DFT results

[DFT (r2SCAN)] BaFeAlTe4 in Imm2: theoretical bandgap = 0.00 eV
[r2SCAN+U] FeMoO5 in P-1: theoretical bandgap = 1.15 eV
[DFT (r2SCAN)] ordered Sn2GeSb0.5As1.5 in P3m1: net magnetization = 0.00 μB per atom
[DFT (r2SCAN)] CuPdF6 in R-3: cell volume per atom = 11.9 Å³ per atom
[DFT (r2SCAN)] GdH3 in Fm-3m: cell volume per atom = 8.9 Å³ per atom [experiment: GdH3 (P-3c1): volume 10.13 Å³/atom (diffraction)]
[DFT (PBE)] VS in P6_3/mmc: cell volume per atom = 13.3 Å³ per atom [experiment: VS (Pnma): volume 14.11 Å³/atom (diffraction)]
[constrained RPA (on r2SCAN's bands without spin)] Li2CuO2 in C2/m: ratio (cost of electron transfer between two ions)/(orbital broadening by hopping) = 4.70, frontier d-band interaction-to-bandwidth ratio U/W (cRPA) = 3.82, on-site Coulomb repulsion U in the frontier d bands from constrained RPA = 4.1 eV
[DFT (r2SCAN)] NaAg3SeS in P-6m2: net magnetization = 0.00 μB per atom
[DFT (r2SCAN)] KSi3O2N3 in R3: E_form = -1.67 eV atom⁻¹
[DFT (r2SCAN)] Na2AgP in Cmcm: net magnetization = 0.00 μB per atom
[hybrid DFT (HSE06)] TlFeF6 in R-3: E_form = -2.26 eV atom⁻¹
[DFT (r2SCAN)] Li4MnO3 in I-4m2: E_form = -1.95 eV atom⁻¹
[hybrid DFT (HSE06)] Ba2ZrSnO6 in Fm-3m: theoretical bandgap = 5.94 eV [experiment: BaZr0.5Sn0.5O3 (alloy, Pm-3m): band gap 4.2 eV (UV-vis diffuse reflectance at room temperature)]
[DFT (r2SCAN)] Li3BN2 in C2/m: cell volume per atom = 9.2 Å³ per atom [experiment: Li3BN2 (P42/mnm): volume 9.45 Å³/atom (diffraction)]
[DFT (PBEsol)] SmCu5Sn in Pnma: energy to promote an f electron to empty band states (Hubbard-I limit) = 5.4 eV
[DFT (r2SCAN)] AgAl5S8 in F-43m (remark: without LO-TO splitting): highest Γ-point phonon frequency = 473 1/cm
[r2SCAN+D4] Pt2GaI7 in I4_1: net magnetization = 0.00 μB per atom
[hybrid DFT (HSE06)] SrMgMnN2 in P-3m1: theoretical bandgap = 1.34 eV
[DFT (PBE)] TaSe2 in C2/m: net magnetization = 0.00 μB per atom
[DFT (r2SCAN)] Ac2MnTcO6 in Pmna: theoretical bandgap = 0.00 eV
[hybrid DFT (HSE06)] Cs2KGaP2 in Ibam: theoretical bandgap = 1.63 eV
[DFT (r2SCAN)] Tl3LuI6 in C2: cell volume per atom = 47.4 Å³ per atom
[DFT (r2SCAN)] Sr2CrRuO6 in P63mc: E_form = -2.40 eV atom⁻¹
[DD-r2SCANH with spin-orbit coupling] ReSeS in F-43m: lowest direct band-to-band transition energy minus band gap in DD-r2SCANH = 0.43 eV
[r2SCAN+rVV10] RbSb in P2_1/c: energy liberated on incorporation of O2 = 5.67 eV per molecule, first-step O2 uptake by mass = 6.4 %
[DFT (r2SCAN)] ordered BaCd1.5Zn0.5 in P2_1/m: cell volume per atom = 30.3 Å³ per atom
[vdW-DF-cx] Zr2NTe2 in P-3m1: ρ_calc = 7.21 g/cc, energy relative to competing phases = 117 meV atom⁻¹, D(EF) = 0.43 per eV per atom
[r2SCAN+rVV10] SrPbU2O8 in R-3m: E_form = -3.10 eV atom⁻¹
[r2SCAN+U+rVV10] Tl3VI6 in R3: ρ_calc = 5.85 g/cc, energy relative to competing phases = 69 meV atom⁻¹
[r2SCAN+U] K2NiF6 in Fm-3m: E_form = -2.42 eV atom⁻¹ [experiment: formation enthalpy -1963 kJ/mol (at 298 K, by solution calorimetry)]
[DFT (r2SCAN)] TaVB4 in P6/mmm: shear modulus = 236 GPa, Young modulus = 563 GPa
[DFT (r2SCAN)] Fe5Al3O12 in Pc: net magnetization = 0.00 μB per atom